{"compound": "stannite Cu2HgGeS4", "space_group": "I-42m", "experiment": "density = 5.5339 g/cm³ (tetragonal, low-temperature modification, X-ray density)", "method": "r2SCAN meta-GGA", "density [g/cc]": 5.49, "energy above the convex hull of competing phases [meV/atom]": -2}
{"compound": "zirconium silicon telluride (ZrSiTe)", "space_group": "P4/nmm, No. 129", "method": "r2SCAN meta-GGA", "calculated E_gap [eV]": 0.00}
{"compound": "neutral OV center in 3C-SiC with a back C atom under (−1, −1, 0)% strain", "method": "VASP (PBE, k-mesh)", "zero-phonon line energy [eV]": 1.079, "Huang–Rhys parameter S": 1.95, "radiative time constant τ_R [ns]": 70.3}
{"compound": "K2ZnBr4", "space_group": "P21/m", "method": "r2SCAN meta-GGA", "density [g/cc]": 3.24, "energy above the convex hull of competing phases [meV/atom]": 13, "cohesion energy [eV atom⁻¹]": 2.81}
{"compound": "La3Tl5", "space_group": "Cmcm", "system": "(110) surface", "method": "DFT (PBE)", "work function φ [eV]": 3.38}
{"compound": "stannite Cu2ZnSiTe4", "space_group": "I-42m", "method": "r²SCAN+rVV10", "net magnetic moment μ [Bohr magnetons per atom]": 0.00}
{"compound": "TlGaF6", "space_group": "R-3", "method": "r²SCAN+rVV10", "energy separation between the highest and second-highest valence bands at the VBM k-point [eV]": 0.10, "smallest energy separation to the next band among states near the valence band maximum [eV]": 0.04}
{"compound": "TaNbC2", "space_group": "I4_1/amd, No. 141", "method": "PBEsol, harmonic", "lowest Γ-point optical phonon frequency (PBEsol, negative if imaginary) [cm⁻¹]": 157, "ω_max(Γ) (PBEsol, no NAC) [cm⁻¹]": 629, "min ω_ph(q) over cell-doubling q (PBEsol, < 0 if imaginary) [cm⁻¹]": 101, "PBEsol frequency of the most unstable phonon mode (negative, or 0 if no mode is unstable) [cm⁻¹]": 0, "maximum phonon frequency (PBEsol) [cm⁻¹]": 680, "average phonon frequency (PBEsol) [cm⁻¹]": 386}
{"compound": "Zr5Ga4(10-12)", "space_group": "P6_3/mcm, No. 193", "method": "r2SCAN meta-GGA", "work function φ [eV]": 4.00}
{"compound": "anatase-type stannic oxide", "space_group": "I4_1/amd, No. 141", "experiment": "SnO2 (P42/mnm): band gap = 3.5 eV (n-type electrode)", "method": "HSE06 hybrid DFT", "calculated minimum direct band gap [eV]": 3.86}
{"compound": "Zn2ThGe4O12", "space_group": "R-3, No. 148", "method": "HSE06 hybrid DFT", "net magnetic moment μ [Bohr magnetons per atom]": 0.00}
{"compound": "C incorporated in Si(001) at ε = −1.5% under Sb exposure with Δμ(Sb) = −0.48 eV", "method": "r2SCAN meta-GGA", "γ [J m⁻²]": 0.840, "critical Δμ for surface clearing [eV]": -1.04, "average surface stress τ_avg [N/m]": -0.433, "distance in Δμ to the closest phase boundary [eV]": 0.56, "energy change upon segregation ΔE_seg [eV]": 0.209}
{"compound": "potassium pentafluoroantimonate (K2SbF5)", "space_group": "Cmcm, No. 63", "method": "r2SCAN meta-GGA", "density [g/cc]": 3.62, "energy above the convex hull of competing phases [meV/atom]": -40, "cohesion energy [eV atom⁻¹]": 3.91}
{"compound": "RbLaRu4As4", "space_group": "P4/mmm, No. 123", "method": "DFT (PBE)", "density [g/cc]": 7.18, "energy above the convex hull of competing phases [meV/atom]": -6, "cohesion energy [eV atom⁻¹]": 4.97, "total density of states (TDOS) at E_F [per eV per atom]": 0.43}
{"compound": "CoRhO2(OH)2", "space_group": "C2/m", "method": "r²SCAN+rVV10", "atomic volume [A^3/atom]": 8.3}
{"compound": "ScInS2(0001)", "space_group": "P6_3/mmc, No. 194", "method": "r²SCAN+rVV10", "ionisation energy [eV]": 4.73}
{"compound": "MnP-type FeAs", "space_group": "Pnma", "system": "(101) surface", "method": "RPBE", "adsorption energy of atomic hydrogen at the GGA-RPBE level [eV]": -0.22, "adsorption energy of atomic oxygen at the GGA-RPBE level [eV]": 0.43, "difference in energy of adsorption (H minus O) at the GGA-RPBE level [eV]": -0.65}
{"compound": "B4TeSe3", "space_group": "Pm, No. 6", "method": "HSE06+D3", "net magnetic moment μ [Bohr magnetons per atom]": 0.00}
{"compound": "Tl2Ca3O6", "space_group": "C2, No. 5", "experiment": "Tl2Ca3O6 (Pbam): volume = 14.08 Å³/atom (diffraction)", "method": "r2SCAN meta-GGA", "atomic volume [A^3/atom]": 14.9}
{"compound": "CoNi3B4", "space_group": "Amm2, No. 38", "method": "r2SCAN meta-GGA", "density [g/cc]": 7.39, "energy above the convex hull of competing phases [meV/atom]": 5, "cohesion energy [eV atom⁻¹]": 5.68, "total density of states (TDOS) at E_F [per eV per atom]": 0.33}
{"compound": "NaLi2Sb(1 1 1)", "space_group": "Fm-3m, No. 225", "method": "HSE06, with the vacuum from r²SCAN+rVV10", "ionisation energy calculated with HSE06 [eV]": 2.61, "depth of the HSE06 conduction band minimum below the vacuum level [eV]": 1.38}
{"compound": "PdInCl7", "space_group": "C222", "method": "r²SCAN+rVV10", "atomic volume [A^3/atom]": 28.4}
{"compound": "BaSrIr(1 1 1)", "space_group": "F-43m, No. 216", "method": "DFT (PBE)", "E_surf [J m⁻²]": 0.40}
{"compound": "LaOs2B2", "space_group": "Fddd, No. 70", "method": "r2SCAN meta-GGA", "density [g/cc]": 11.69, "energy above the convex hull of competing phases [meV/atom]": -69, "cohesion energy [eV atom⁻¹]": 6.99, "total density of states (TDOS) at E_F [per eV per atom]": 0.31}